Computed values

When a neutral Ti vacancy (site 2 of 3) in Ti3Mo3Al2C4 in P3m1 (48-atom cell, from the pure elements) is calculated with PBE, the E_f is 3.63 eV. We ran PBE on ordered SnSi1.5Ge1.5C in P1, #1 and found that its cell length a is 3.729 Å, its b-axis length is 5.437 Å and its lattice parameter c is 9.999 Å. We ran PBEsol on Sb substituting for Ti in ZrTiO4 in C2/m (1 in 6) (remark: doubtful) and found that its net μ_spin per cell is 0.499 μ_B and its maximum local spin moment is 0.090 μ_B. We ran MACE-MPA-0 (machine-learned potential) on nitrogen replacing carbon (NC) in B1 zirconium carbide (1 out of 16) and found that its ΔE_sub is -2.02 eV. We ran AM05 on the (010) surface plane of GST (Ge2Sb2Te5) in Cm, #8 (6.0 Å thick film) and found that its electron affinity is 3.74 eV. We ran PET-MAD-S 1.6 (machine-learned potential) on ordered Sn0.5Si0.5O2 in Cmmm, #65 and found that its volume per atom is 9.9 Å3/atom. When TiSn3S4Se4 in C2/m, #12 is calculated with PBEsol, the cell length a is 12.54 Å, the b-axis length is 7.395 Å and the lattice parameter c is 7.415 Å. When the (001) monoclinic zirconia surface (5.2 Å thick film) is calculated with HSE06@PBE, the electron affinity is 2.43 eV. As measured, ZrO2 (phase not stated) has an electron affinity of 2.5 eV. When the (010) surface of GeSi3 in Pmn21 (7.8 Å film, hydrogen-capped) is calculated with PBEsol, the E_vac − E_VBM is 4.71 eV. When the (010) TiW4 surface in Fmmm, #69 (9.0 Å thick film) is calculated with PBEsol, the avg. NN distance rNN is 2.681 Å, the geometric slab thickness excluding atomic radii is 6.819 Å and the smallest interatomic separation is 2.658 Å. We ran PBEsol on a (001)-oriented film of chromium monoboride (CrB) (t ≈ 9 Å, outermost Cr atoms replaced with W) and found that its avg. NN distance rNN is 1.961 Å, its vertical height h between the lowest and highest atoms is 7.397 Å and its distance from a substituent to the closest unsubstituted atom of the slab is 2.185 Å. We ran PET-MAD-S 1.6 (machine-learned potential) on KInS2 in R-3m, #166 and found that its volume per atom is 24.0 Å3/atom. In the lab, KInS2 (C2/c) shows a volume of 27.91 Å³/atom (diffraction).